Calculated properties

Compound; Symmetry; Method; Remark; Energy of formation [eV per atom]; measured
Hf1 Mo1 S8 W2; P3m1; rVV10; -; -1.0; -
Ge3 Pt4 Si1 Ti4; Pmm2; PET-OMat-S (machine-learned potential); -; -0.9; -
Ag1 In1 Te2; R3m; PBEsol+SOC; doubtful: it includes the strain energy of another functional's geometry; -0.2; Ag1 In1 Te2 (I-42d): formation enthalpy -115 kJ/mol, or -0.298 eV per atom (at 298 K, by electromotive force measurements)
La1 Pt1 Si2; R-3m; PBEsol; -; -1.0; -